{"compound": "TaNbP₂", "space_group": "No. 7", "method": "SevenNet-l3i5+D3(BJ) (machine-learned potential)", "compression modulus [GPa]": 200}
{"compound": "chalcopyrite silver aluminum ditelluride", "system": "Sn-for-Ag substitution, 1/8 substitution", "method": "DFT (r2SCAN)", "substitution energy [eV]": 2.4}
{"compound": "La3SbO3", "space_group": "C2/m", "method": "DFT (r2SCAN)", "average volume per atom [A^3/atom]": 22, "expt.": "volume 22.02 Å³/atom (293 K, diffraction)"}
{"compound": "Mn2Fe9Pt", "space_group": "P2/m", "system": "Li substituting for Mn, 1 in 6", "method": "DFT (PBEsol)", "average DOS within approximately ±0.4 eV of the Fermi level [states/eV per atom]": 1.095, "near-E_F spin polarization [%]": 15.11, "net spin magnetization integrated over the cell [μ_B]": 67.4, "max. atomic spin moment m_s [μ_B]": 2.484}
{"compound": "zirconium triselenide", "space_group": "No. 11", "method": "SOGGA11", "theoretical width of the largest electronic gap close to E_F [eV]": 0.376, "theoretical HOMO-LUMO gap [eV]": 0.376, "expt.": "optical gap 1.25 eV (ZrSe3 type)"}
{"compound": "W₃MoGe₂Si₆", "space_group": "No. 12", "method": "SevenNet-0 (machine-learned potential)", "formation energy per atom [eV atom⁻¹]": -0.3}
{"compound": "potassium hexafluoroarsenate(V)", "space_group": "No. 12", "system": "(010)-oriented surface, film 7.7 angstroms in thickness", "method": "HISS", "theoretical E_g [eV]": 9.7}
{"compound": "CrNbCN (112̄0) surface", "space_group": "No. 160", "system": "film 6.1 angstroms in thickness", "method": "DFT (PBEsol)", "net spin moment [Bohr magnetons per atom]": 0.1}
{"compound": "ScNbO4", "space_group": "Cmmm", "method": "DFT (PBEsol)", "cell parameter a [Å]": 6.647, "lattice parameter b [Å]": 6.833, "unit cell dimension c [Å]": 3.110, "crystal density [g cm⁻³]": 4.745, "⟨d_NN⟩ [Å]": 1.992, "average bond length from Nb to its 6 closest atoms [Å]": 1.992}
{"compound": "Mo₃S₂Se₃Te", "space_group": "No. 8", "system": "nanosheet, 2 monolayers", "method": "rVV10", "energy of cleavage [J m⁻²]": 0.5}
{"compound": "Ti₄Rh₅Cu", "space_group": "No. 123", "method": "DFT (r2SCAN)", "average DOS within approximately ±0.4 eV of the Fermi level [states/eV per atom]": 0.810}
{"compound": "LaCdGa2Al4", "space_group": "P4/mmm", "method": "hybrid DFT (HSE06)", "remark": "doubtful: it includes the strain energy of another functional's geometry", "formation energy per atom [eV atom⁻¹]": -0.2}
{"compound": "InGa₃", "system": "(100) thin film, thickness ≈ 8 Å, indexed as {110} in the underlying tetragonal cell, Pd substituted for the outermost Ga", "method": "DFT (PBEsol)", "average DOS within approximately ±0.2 eV of the Fermi level [states/eV per atom]": 0.431}
{"compound": "MgTaPt₂ (110) surface", "space_group": "No. 123", "system": "film 6.1 angstroms in thickness", "method": "hybrid DFT (HSE06)", "theoretical E_g [eV]": 0.0}
{"compound": "Ni2PtF8", "system": "(001) film, about 8 Å thick (on the ordered crystal's own axes), with Cl for the outermost F", "method": "HISS", "max. atomic spin moment m_s [μ_B]": 1.792}
{"compound": "La₃Al₂O₇", "space_group": "No. 139", "system": "K-for-La substitution (9-fold site), 1/12 substitution", "method": "DFT (PBEsol)", "cell parameter a [Å]": 3.759, "unit cell dimension c [Å]": 20.02, "⟨d⟩ from the doped site to its 9 NNs [Å]": 2.693, "atomic volume change ΔΩ/Ω_0 [%]": -0.035}